First-principles data

With HISS, we obtain for a (010) slab of monoclinic Ca1 F4 Mg1 (C2/c) (slab thickness = 10.8 Å) a valence band maximum below the vacuum level of 11.7 eV. With HSE06, we obtain for a (11$\bar{2}$0) slab of rhombohedral Co3 Fe1 (R$\bar{3}$m) (slab thickness = 6.2 Å) a work function Φ of 4.0 eV. Calculations on Cr3B2 (P4/mbm) with LDA (remark: doubtful: it includes the strain energy of another functional's geometry) yield an E$_{form}$ of -0.5 eV atom⁻¹. Calculations on a neutral V$_{\mathrm{Au}}$ center (next to 1 Au, 1 Cu and 6 Sn) in trigonal Au2 Co1 Cu1 Sn4 (P3m1) (32-atom simulation cell) with HSE06 yield a DOS within ~0.4 eV of E$_{F}$ of 0.372 states/eV per atom. With HSEsol, we obtain for a Sb$_{\mathrm{Ge}}$ center in rhombohedral Ge1 Ni3 Pt1 Si3 (R3) (on 1 of 4 sublattice sites) (remark: doubtful: the average over energy may be far from the value at the Fermi level itself, and can even change the other way) a DOS within ~0.4 eV of E$_{F}$ of 0.208 states/eV per atom. Calculations on tetragonal Ga2 Lu1 Ni2 Sc3 (I4mm) with BEEF-vdW (remark: doubtful: it includes the strain energy of another functional's geometry) yield an energy relative to the composition-weighted average of Sc$_{2}$NiGa and Lu$_{2}$NiGa in their P4/mmm forms of 5.591 meV atom⁻¹. With r2SCAN+D3(BJ), we obtain for a neutral V$_{\mathrm{Mo}}$ center (site 1 of 2) in orthorhombic Mo2 Nb1 Re1 S8 (Pmm2) (24-atom simulation cell) a DOS within ~0.4 eV of E$_{F}$ of 0.571 states/eV per atom. Calculations on Zr4C2PSe (P-6m2) with BEEF-vdW yield a DOS within ~0.4 eV of E$_{F}$ of 0.363 states/eV per atom. Calculations on a neutral V$_{\mathrm{Zn}}$ center (site 5 of 6) in monoclinic S4 Se1 Te1 Zn6 (Cm) (36-atom supercell, referenced to the pure elements) with MACE-MPA-0+D3(BJ) (machine-learned potential) yield a defect formation energy of 2.5 eV. With r2SCAN+rVV10, we obtain for a Cl$_{\mathrm{I}}$ center (site 3 of 6) in monoclinic ReI$_{3}$ (rhenium(III) iodide) (P2$_{1}$/m) (on 1 of 18 sublattice sites) a unit-cell parameter a of 8.737 angstrom, a lattice parameter b of 11.29 angstrom, a length of lattice vector c of 9.254 angstrom, an average distance from the dopant site to its nearest neighbor of 2.277 angstrom and a ΔV$_{atom}$/V$_{atom}$ of -1.946 %. Calculations on a (11$\bar{2}$0) slab of NiAs-type cobalt monoantimonide (slab thickness = 5.7 Å) with LDA (remark: doubtful: it includes the strain energy of another functional's geometry) yield a γ$_{surf}$ of 1.9 J/m2. With r2SCAN, we obtain for the (100) surface of ScGa (Cmcm) (11.9 Å film) a work function Φ of 3.7 eV. Calculations on a neutral Lu interstitial in LuF3 (Pm-3m) (32-atom cell) with DD-r2SCANH (remark: doubtful: the result may have an error that comes from the set-up or the analysis) yield a maximum site-projected spin moment of 0.121 μ_B. With r2SCAN+D3(BJ), we obtain for Ag2SeS3Ta2O14 (Pm) (remark: doubtful) a directional harmonic mean hole mass ⟨1/m$_{h}$*⟩⁻¹ of 4.152 m_e. With r2SCAN+D3(BJ), we obtain for a Se$_{\mathrm{S}}$ center (next to 2 Ta and 1 W) in triclinic S6 Ta3 Te2 W1 (P1) (on 1 of 24 sublattice sites) a DOS within ~0.4 eV of E$_{F}$ of 0.499 states/eV per atom. With PBEsol, we obtain for monoclinic EuI$_{2}$ (europium diiodide) (P2$_{1}$/c) a unit-cell parameter a of 7.432 angstrom, a lattice parameter b of 8.105 angstrom and a length of lattice vector c of 7.768 angstrom. Experiment gives it a = 7.64, b = 8.26, c = 7.88 Å (X-ray diffraction, on the paper's own axes). With r2SCAN, we obtain for Cl substituting for C (site 1 of 2) in Zr4NiC3 (P63/mmc) (1 in 18) a unit-cell parameter a of 3.360 angstrom, a length of lattice vector c of 23.60 angstrom, an average bond length at the dopant site (6 nearest neighbors) of 2.578 angstrom and a ΔV$_{atom}$/V$_{atom}$ of 1.554 %. With r2SCAN, we obtain for a (10$\bar{1}$0) slab of rhombohedral Au1 Mg4 Pd1 Pt2 (R$\bar{3}$m) (slab thickness = 3.9 Å) a γ$_{surf}$ of 1.3 J/m2. With WC, we obtain for the (010) surface of Pd5Au (Cmmm) (11.7 Å film) (remark: doubtful: it includes the strain energy of another functional's geometry) a γ$_{surf}$ of 2.0 J/m2. With r2SCAN, we obtain for HfZrNb4Mo2B8 (P2/m) a DOS within ~0.4 eV of E$_{F}$ of 0.242 states/eV per atom and an energy relative to the composition-weighted average of ZrNb$_{2}$MoB$_{4}$ and HfNb$_{2}$MoB$_{4}$ in their R$\bar{3}$m forms of 0.341 meV atom⁻¹. Calculations on Hg substituting for In in Sr2Cu3InGe4 (P-4m2) (1 in 4) with LDA (remark: doubtful: it includes the strain energy of another functional's geometry) yield a ΔE$_{sub}$ of -0.5 eV. With PBEsol, we obtain for tetragonal Ru1 Zr4 (I4/m) a DOS within ~0.2 eV of E$_{F}$ of 1.083 states/eV per atom, a Voigt–Reuss–Hill shear modulus of 48.81 GPa, a Hill-averaged Young's modulus of 128.9 GPa, an elastic stiffness coefficient c$_{11}$ of 177.6 GPa, an elastic stiffness coefficient c$_{12}$ of 93.93 GPa and an elastic stiffness coefficient c$_{13}$ of 80.90 GPa. Calculations on the (100) surface of Nb6WPt (I4/mmm) (6.9 Å film) with r2SCAN yield a γ$_{surf}$ of 2.5 J/m2. With PET-OMat-S (machine-learned potential), we obtain for Zn substituting for Al in Mg4Pt5Al (P4/mmm) (1 in 4) a ΔE$_{sub}$ of 0.9 eV.